DFT results

crystal & symmetry & experiment & method & result \\
\hline
SO$_{2}$ & Fdd2, #43 & SO2 (Aea2): volume 18.45 Å³/atom (143 K, diffraction) & DFT-PBEsol & atomic volume 20.6 Å^3/atom \\
Ni$_{3}$PtGe$_{2}$ & P3m1, #156 & - & PET-OMat-S (machine-learned potential) & formation enthalpy -0.27 eV atom⁻¹ \\